Simulation summary

## trigonal LiScTe2 [P-3m1, #164]
GAM results
electron band mass: 0.69 m0

## open-framework elemental silicon (Si24), under uniaxial strain of +1.6% in the [010] direction
HSE results
unit-cell parameter a: 3.819 Å
cell length b: 10.86 Å
lattice constant c: 12.64 Å
density ρ: 2.135 g/cc
⟨dNN⟩: 2.357 Å
minimum distance from Si to its nearest neighbors: 2.355 Å
observed: Si (Cmcm): a = 3.815, b = 10.684, c = 12.628 Å (single crystal, 100 K, single-crystal X-ray diffraction, on the paper's own axes); unstrained Si (Si24, Cmcm): density = 2.163 g/cm³

## orthorhombic platinum manganese [Pmma, #51]
optB88-vdW results
mean density of states in a window of roughly ±0.4 eV centred on EF: 0.612 states/eV per atom
maximum spin magnetic moment on a single atom: 3.426 μB
observed: MnPt (P4/mmm): ordered moment = 4.3 μB (for Mn, atomically ordered)

## tetragonal LiAg2SbS4 [I-4, #82]
HSE results
unit-cell parameter a: 5.796 Å
lattice constant c: 11.22 Å
density ρ: 4.164 g/cc
⟨dNN⟩: 2.420 Å
minimum distance from Sb to its nearest neighbors: 2.353 Å
longest Sb bond length in the first coordination shell: 2.353 Å

## rhombohedral Au8OF6 [R-3, #148]
DFT-LDA results
mean density of states in a window of roughly ±0.4 eV centred on EF: 0.455 states/eV per atom

## SrMoF6 [C2/m], +1.5% biaxial strain in the (100) plane, other dimensions held
DFT-LDA results
magnetization M: 0.25 Bohr magnetons per atom

## tetragonal FeNi5 [P4/mmm, #123]
r²SCAN-L results
mean density of states in a window of roughly ±0.2 eV centred on EF: 1.109 states/eV per atom
spin polarization ratio near the Fermi energy: -71.91 %
maximum spin magnetic moment on a single atom: 2.726 μB

## vacancy-ordered double perovskite rubidium hexachlorozirconate [Fm-3m, #225]
HSE results
calculated minimum direct energy gap: 5.038 eV

## SnWMoS6 [Cm]
SCAN+rVV10 results
remark: doubtful
orientationally averaged effective hole mass (harmonic average): 3.172 m0

## monoclinic ordered Mg0.5Hg0.5SnSe2 [P2/m, #10]
GGA-PBEsol results
remark: without LO-TO splitting
maximum zone-center phonon frequency (no LO-TO splitting): 208 cm-1

## monoclinic zinc tungsten oxide, +2% strain along [010], no Poisson relaxation
HSE results
remark: without LO-TO splitting
maximum zone-center phonon frequency (no LO-TO splitting): 919 cm-1
observed: unstrained ZnWO4 (wolframite, P2/c): highest zone-centre phonon = 906.9 cm⁻¹ (highest Raman-active mode (Ag); infrared modes not listed, Raman spectroscopy)

## tetragonal Ta5Mo [P4/mmm, #123]
EAM (force field) results
remark: without LO-TO splitting
maximum zone-center phonon frequency (no LO-TO splitting): 180 cm-1

## Nb4Rh4Ga2BiSb [I-4]
PET-MAD-S 1.6 (machine-learned potential) results
remark: without LO-TO splitting
maximum zone-center phonon frequency (no LO-TO splitting): 245 cm-1

## tetragonal NaBaAgSnS4 [I-4, #82]
GGA-PBEsol results
elastic modulus C13: 26.29 GPa
elastic modulus C33: 47.20 GPa
elastic modulus C44: 13.84 GPa
Poisson's ratio νH in the Hill approximation: 0.337
polycrystalline longitudinal sound velocity: 3.741 km/s
polycrystalline transverse sound velocity: 1.857 km/s

## half-Heusler TaIrGe, (110) in-plane biaxial strain of +2%
PET-MAD-S 1.6 (machine-learned potential) results
volume: 18.4 Å3/atom

## orthorhombic ordered Cd0.6Zn0.4Se0.4S0.4Te0.2 [Imm2, #44]
PBEsol0 results
volume: 25.1 Å3/atom

## monoclinic magnesium metavanadate [C2/m, #12], under uniaxial strain of -3.6% in the [100] direction
HSE results
remark: doubtful: a label or description may not fit the structure that was computed
calculated energy gap: 4.29 eV

## monoclinic SrSnS2 [Cm, #8]
r²SCAN results
volume: 26.8 Å3/atom

## orthorhombic Ti2Zn2Sn [Cmmm, #65]
GGA-PBEsol results
remark: without LO-TO splitting
maximum zone-center phonon frequency (no LO-TO splitting): 285 cm-1

## hexagonal SrCuAs [P-6m2, #187]
HSE results
calculated energy gap: 0.00 eV

## orthorhombic Sc2TaPt3 [Immm, #71]
SevenNet-l3i5 (machine-learned potential) results
remark: without LO-TO splitting
maximum zone-center phonon frequency (no LO-TO splitting): 204 cm-1

## Sr2CuAgF8 [Fmmm]
SOGGA results
remark: doubtful: it includes the strain energy of another functional's geometry
formation energy from the elements: -2.55 eV atom⁻¹

## tetragonal Ba4Pb3O10 [I4/mmm, #139]
DFT-LDA results
remark: doubtful: it includes the strain energy of another functional's geometry
formation energy from the elements: -2.19 eV atom⁻¹

## hexagonal Hf4ZnAlC2 [P-6m2, #187]
HISS+SOC results
mean density of states in a window of roughly ±0.2 eV centred on EF: 0.325 states/eV per atom

## hexagonal RuSn [P63/mmc, #194]
GGA-PBEsol results
lowest ω_opt(Γ) (< 0 if imaginary): 123.7 cm-1

## tetragonal tellurium [P41, #76]
BEEF-vdW results
remark: without LO-TO splitting
maximum zone-center phonon frequency (no LO-TO splitting): 159 cm-1
observed: Te (P3121): highest zone-centre phonon = 141.2 cm⁻¹ (powder, Raman)

## InAlN2 [Pmm2]
GGA-PBEsol results
volume: 12.8 Å3/atom

## orthorhombic dicobalt nitride [Pnnm, #58], (001) in-plane biaxial strain of +1.6%
PET-OMAD-S (machine-learned potential) results
remark: without LO-TO splitting
maximum zone-center phonon frequency (no LO-TO splitting): 617 cm-1

## tetragonal Ni2CuAl [I-4m2, #119]
r²SCAN+rVV10 results
ρλ perpendicular to the c-axis: 11.86 10⁻¹⁶ Ω m²
(ρλ)_c: 5.800 10⁻¹⁶ Ω m²

## Hf3SiC [Pm-3m]
WC results
mean density of states in a window of roughly ±0.2 eV centred on EF: 0.700 states/eV per atom

## Cs4RbCuO2Te [P4/mmm]
r²SCAN+D4 results
electron band mass: 0.52 m0

## tetragonal Rh2NiAl [P4/mmm, #123]
HSE results
calculated energy gap: 0.00 eV